{"formula": "MgGeO2", "sg": "P4mm", "case": "6 GPa", "xc": "LDA", "calculated band gap [eV]": 1.46}
{"formula": "CsCl-type AuCs", "case": "6 GPa", "xc": "B3LYP", "calculated band gap [eV]": 1.44, "expt.": "AuCs (Pm-3m) at ambient pressure: optical gap = 2.6 eV (optical absorption)"}
{"formula": "Y2NF2Br", "sg": "P-6m2", "case": "at 4.5 GPa", "xc": "PBEsol", "calculated band gap [eV]": 2.49}
{"formula": "4H-SiC", "sg": "P63mc", "case": "-1.2% biaxial strain in the (0001) plane", "xc": "GW (G₀W₀@PBEsol)", "calculated band gap [eV]": 2.98, "expt.": "unstrained SiC (4H polytype, P63mc): band gap = 3.26 eV"}
{"formula": "m-Ni4B3", "case": "(100) in-plane biaxial strain of -1%", "xc": "PBE", "calculated band gap [eV]": 0.00}
{"formula": "TlGaSe2", "sg": "I222", "xc": "HSE06@PBE", "calculated band gap [eV]": 0.83, "expt.": "TlGaSe2 (C2/c): band gap = 1.93 eV (indirect)"}
{"formula": "Al6PAs3Sb2", "sg": "Cm", "case": "8 GPa", "xc": "HSE06@PBE", "calculated band gap [eV]": 1.13}
{"formula": "Ge2Si", "sg": "I-4m2", "case": "-1% biaxial strain in the (110) plane", "xc": "GFN1-xTB (tight binding)", "calculated band gap [eV]": 0.21}
{"formula": "CrRuCl6", "case": "2D sheet", "xc": "PBE", "calculated band gap [eV]": 0.00}
{"formula": "Be2SeS", "sg": "P-4m2", "xc": "PBE", "calculated band gap [eV]": 2.52}
{"formula": "Ta3Mo5", "sg": "Pmmm", "case": "-3% biaxial strain in the (010) plane", "xc": "BLYP", "calculated band gap [eV]": 0.00}
{"formula": "InGa2AlO6", "sg": "Cm", "xc": "HSE06@PBE", "calculated band gap [eV]": 3.61}
{"formula": "In2AsSb", "sg": "P3m1", "case": "uniaxial strain ∥ [0001]: -1.5%", "xc": "HSE03", "calculated band gap [eV]": 0.00, "expt.": "InAs0.50Sb0.50 (alloy, zinc blende, F-43m): band gap = 0.11 eV (film, 5 K, magneto-infrared transmission)"}
{"formula": "GaInO3", "sg": "R-3", "case": "uniaxial strain ∥ [11-20]: -1.5%", "xc": "vdW-DF2", "calculated band gap [eV]": 1.40, "expt.": "unstrained GaInO3 (β-Ga2O3 type, C2/m): band gap = 3.3 eV (approximate)"}
{"formula": "CdCaSi2O6", "sg": "C2/c", "case": "constrained to the CaZnSi2O6 lattice", "xc": "r²SCAN+rVV10", "calculated band gap [eV]": 4.67}
{"formula": "NbTaO4", "sg": "Pmmm", "case": "uniaxial strain ∥ [010]: +2.4%", "xc": "vdW-DF-C09", "calculated band gap [eV]": 0.00}